First-principles data

| compound | symmetry | case | method | result | lab value |
|---|---|---|---|---|---|
| Sr₆SnGeNF | F-43m, no. 216 | - | evGW0@r2SCAN | calculated smallest direct gap 0.425 eV | - |
| Cs3RbTe2 | P-4m2 | -0.75% biaxial strain in the (001) plane | hybrid DFT (HSE06) | calculated smallest direct gap 2.582 eV; energy relative to the unstrained cell 0.401 meV/atom; mean in-plane stress, positive in tension -0.148 GPa | - |
| YGaN₂ (yttrium gallium nitride) | P-4m2, no. 115 | [100] axis strained uniaxially by +0.5% | DFT (r2SCAN) | calculated smallest direct gap 2.099 eV | - |
| Ga₂AlPSb₂ | Imm2, no. 44 | - | hybrid DFT (HSE06) | calculated smallest direct gap 1.473 eV; hole mass (harmonic mean over directions) 0.167 m_e | - |
| MgHfN₂ (magnesium hafnium nitride) | R-3m, no. 166 | pressure: 5 GPa | GLLB-SC | calculated smallest direct gap 3.763 eV | - |
| ScGaAlN₃ (scandium gallium aluminum nitride) | Imm2, no. 44 | under biaxial strain of -2% in the (001) plane | B1WC | calculated smallest direct gap 2.949 eV | - |
| ScAgO₂ (scandium silver oxide) | P6₃/mmc, no. 194 | under biaxial strain of -1% in the (0001) plane | DFT (PBEsol) | calculated smallest direct gap 2.655 eV | - |
| rock-salt CaTe | Fm-3m, no. 225 | under biaxial strain of +4.5% in the (110) plane | hybrid DFT (HSE06) | calculated smallest direct gap 3.127 eV | - |
| BaSe₃ (barium selenide) | Cmcm, no. 63 | - | mTASK | calculated smallest direct gap 1.590 eV | BaSe3 (P-421m): smallest direct gap 1.7 eV (powder, optical absorption edge) |
| ordered Sn₀.₂₅Si₀.₇₅ | P-4m2, no. 115 | [100] axis strained uniaxially by +3% | revM11 | calculated smallest direct gap 4.500 eV | - |
| Ga₃BP₄ | Pmm2, no. 25 | - | hybrid DFT (HSE06) | calculated smallest direct gap 1.567 eV; hole mass (harmonic mean over directions) 0.250 m_e | - |
| ZnTe (zinc telluride) | - | +2.4% [110] uniaxial strain, lateral dimensions fixed | hybrid DFT (HSE06) | calculated smallest direct gap 2.045 eV | unstrained ZnTe (cubic, F-43m): band gap 2.26 eV (300 K) |
| ordered Mg₀.₄Cd₀.₆S₀.₆Te₀.₄ | R3m, no. 160 | - | r2SCAN+rVV10+SOC | calculated smallest direct gap 0.327 eV | - |
| ordered CdS₀.₆Te₀.₄ | I-4m2, no. 119 | -2.25% [001] uniaxial strain, lateral dimensions fixed | revPBE0 | calculated smallest direct gap 2.185 eV | - |
| BaSr2MgTe4 | P2/m | - | hybrid DFT (HSE06) | calculated smallest direct gap 2.072 eV | - |
| Rb₅AuI₄ (rubidium gold iodide) | I4/mmm, no. 139 | under biaxial strain of +1.5% in the (001) plane | DFT (r2SCAN) | calculated smallest direct gap 3.364 eV | - |
| Cs₃TaSe₂Po₂ | Fmm2, no. 42 | - | revM06 | calculated smallest direct gap 3.756 eV | - |
| K2PtBr4 | P4/mmm | - | HSE06@PBE | calculated smallest direct gap 2.780 eV | - |
| Al₂B₃N₅ | R3m, no. 160 | pressure: 20 GPa | hybrid DFT (HSE06) | calculated smallest direct gap 5.043 eV | - |
| TiSe₂Cl₂ | P-1, no. 2 | in the ZrSe₂Cl₂ lattice | HSE06+D3 | calculated smallest direct gap 1.883 eV | - |
| ordered Sn₀.₂Ge₀.₈Se₀.₈Te₀.₂ | R3m, no. 160 | under biaxial strain of +1.5% in the (0001) plane | hybrid DFT (HSE06) | calculated smallest direct gap 0.718 eV; energy relative to the unstrained cell 3.031 meV/atom; mean in-plane stress, positive in tension 1.292 GPa | - |
| ordered Cd₀.₈Zn₀.₂S | I-4m2, no. 119 | - | hybrid DFT (HSE06) | calculated smallest direct gap 2.284 eV | - |
| ScAuO₂ (scandium gold oxide) | R-3m, no. 166 | - | DFT (PBEsol) | calculated smallest direct gap 1.819 eV | - |
| K4IClBr2 | I-4 | +2.25% biaxial strain in the (001) plane, other dimensions held | hybrid DFT (HSE06) | calculated smallest direct gap 4.900 eV | - |
| ordered ZnS₀.₇₅Te₀.₂₅ | R3m, no. 160 | -4.5% [0001] uniaxial strain, lateral dimensions fixed | vdW-DF3-opt2 | calculated smallest direct gap 0.421 eV | - |
| ordered Mg₀.₅Zn₀.₅O | P-4m2, no. 115 | - | PBEsol0+SOC | calculated smallest direct gap 4.305 eV | Mg0.5Zn0.5O (alloy, P63mc): band gap 4.5 eV (film) |
| PdPbF₆ (palladium lead fluoride) | R-3m, no. 166 | - | MS0 | calculated smallest direct gap 2.627 eV | - |
| ScIn3AlN5 | R3m | +3% uniaxial strain along [1-100], other dimensions held | DD-RSH-CAM | calculated smallest direct gap 1.478 eV | - |
| AlBP₂ | Pmc2₁, no. 26 | - | M06-2X | calculated smallest direct gap 3.560 eV | - |
| ordered InTe₀.₅Se₀.₅ | Cm, no. 8 | [010] axis strained uniaxially by +1% | HISS+SOC | calculated smallest direct gap 1.709 eV | - |
| BeZn₂Te₃ (beryllium zinc telluride) | Cmc2₁, no. 36 | - | B1WC | calculated smallest direct gap 2.709 eV | - |
| SrZrSeO6 | P312 | on the lattice of SrZrTeO6 | evGW0@r2SCAN | calculated smallest direct gap 4.248 eV | - |